Crystal, Symmetry, Theory, Remark, Result, lab value
eulytine (Bi4Si3O12), -, HSE06, -, calculated minimum vertical gap between the valence and conduction bands 5.40 eV, "optical gap 4.35 eV (single crystal, transmission cut-off wavelength)"
La3Be2P4N11, P4bm, HSE06, -, calculated minimum vertical gap between the valence and conduction bands 3.93 eV, -
Mg6(NO3)(OH)7F4, P21, HSE06, -, calculated minimum vertical gap between the valence and conduction bands 3.45 eV, -
MoO2Cl2, Fmm2, HSE06, -, calculated minimum vertical gap between the valence and conduction bands 3.36 eV; calculated band gap with SOC 3.26 eV, -
Sr2AlTaO6, R-3m, HSE06, -, calculated minimum vertical gap between the valence and conduction bands 4.17 eV; calculated band gap with SOC 4.08 eV; ρ 6.69 g cm⁻³; ΔE vs. competing phases 34 meV per atom, -
alpha-BiB3O6, -, r2SCANh, -, calculated minimum vertical gap between the valence and conduction bands 5.80 eV; calculated band gap with SOC 4.81 eV; ρ 4.95 g cm⁻³; ΔE vs. competing phases 13 meV per atom, "band gap 4.55 eV (single crystal), density 4.9 g/cm³"
hexagonal La2O3, P-3m1, HSE06, -, calculated minimum vertical gap between the valence and conduction bands 5.42 eV; calculated band gap with SOC 5.27 eV, "band gap 6.0 eV; La2O3 (C-form, Ia-3): optical gap 5.6 eV (film, onset of strong absorption, UV absorption edge)"
low-temperature monoclinic BaBiO3, P21/c, HSE06, -, calculated minimum vertical gap between the valence and conduction bands 1.79 eV, -
W4As2Se11, P3, r2SCAN+rVV10, -, calculated minimum vertical gap between the valence and conduction bands 1.65 eV, -
InSn2Cl5, I4/mcm, HSE06, -, calculated minimum vertical gap between the valence and conduction bands 3.51 eV; calculated band gap with SOC 3.43 eV, -
Y2Zr2O7 pyrochlore, -, HSE06, -, calculated minimum vertical gap between the valence and conduction bands 4.46 eV, -
BaAuSbTe3, P21/c, r2SCAN, -, calculated minimum vertical gap between the valence and conduction bands 1.24 eV, -
(NF3)(CF4), R3m, HSE06+D3, -, calculated minimum vertical gap between the valence and conduction bands 9.31 eV; ρ 1.73 g cm⁻³; ΔE vs. competing phases 4 meV per atom, -
K3Bi3Ti4V2O18, P2, HSE06, -, calculated minimum vertical gap between the valence and conduction bands 3.41 eV, -
Dy6UO12, P21/c, HSE06, 4f levels left out, calculated minimum vertical gap between the valence and conduction bands 3.38 eV, -
wurtzite GaSb, -, HSE06, -, calculated minimum vertical gap between the valence and conduction bands 0.74 eV, "GaSb (P63mc): band gap 0.84 eV (nanostructure, monochromated valence EELS onset)"